compound  space group  system  experiment  theory  remark  result
tetragonal Ba2CoSi2O7  -  strained +4.5% in shear between [110] and [001]  -  PET-OMat-S (machine-learned potential)  -  strain energy 3.963 meV per atom; τ_shear 1.766 GPa
SrPbZr2O6  Pmm2  -  -  r2SCAN+rVV10  doubtful  hole effective mass mh* harmonically averaged over directions 1.867 m0
cubic PbHfO3  Pm-3m  -  -  mBJ  -  hole effective mass mh* harmonically averaged over directions 0.612 m0
SnZnSe2  I4/mcm  -  -  PET-OMAD-S (machine-learned potential)  doubtful  C44 0.52 GPa; ν (Hill average) 0.437
GeC  -  sheet  -  PBEsol  -  lowest optical phonon frequency at Γ (imaginary shown as negative) 284.9 1/cm
TiBiO3  Pm-3m  -  -  PBEsol  -  lowest optical phonon frequency at Γ (imaginary shown as negative) -82.52 1/cm
AuVOSe  Pmm2  -  -  r²SCAN  -  DOS within ~0.2 eV of EF 0.453 states/eV per atom; mean Fermi velocity ⟨vF⟩ 3.855 10⁵ m/s; spin polarisation near the Fermi level 26.80 %; highest spin magnetic moment among all atomic sites 1.514 Bohr magnetons
ZrN  P6_3/mmc  -1.5% equibiaxial strain in (11-20), other strain components zero  -  r²SCAN  without LO-TO splitting  highest-frequency Γ mode without LO–TO splitting 660 1/cm
Cs2Au2I3Cl3  Fmm2  ε_[001] = -3.6%, uniaxial  -  LDA  -  calculated minimum direct band gap 0.643 eV
TaVCN  R3m  -  -  PBE  -  DOS within ~0.2 eV of EF 0.434 states/eV per atom; mean Fermi velocity ⟨vF⟩ 4.626 10⁵ m/s
AlN  P6_3/mmc  ε_[11-20] = -0.75%, uniaxial  unstrained AlN (phase not stated): band gap = 6.2 eV (extrapolated to 0 K, Varshni fit)  PBEsol  -  calculated bandgap 4.68 eV
Ti4W2CN  P-3m1  -  -  PBE  -  ΔHf -0.60 eV per atom
stannite Cu2MnSnS4  I-42m  (001) biaxial strain, ε = +1.5%  -  PBEsol  -  V/N 19.9 Å^3/atom
hcp Ag  P6_3/mmc  (0001) biaxial strain, ε = +0.75%  unstrained Ag (P63/mmc): volume = 17.81 Å³/atom (diffraction)  PET-OMat-S (machine-learned potential)  -  V/N 18.0 Å^3/atom
LiSc2Ga2  P4/mbm  -  -  PET-OMat-S (machine-learned potential)  -  V/N 19.6 Å^3/atom
SnCl4  C2/c  -  -  HSE06  -  calculated minimum direct band gap 3.530 eV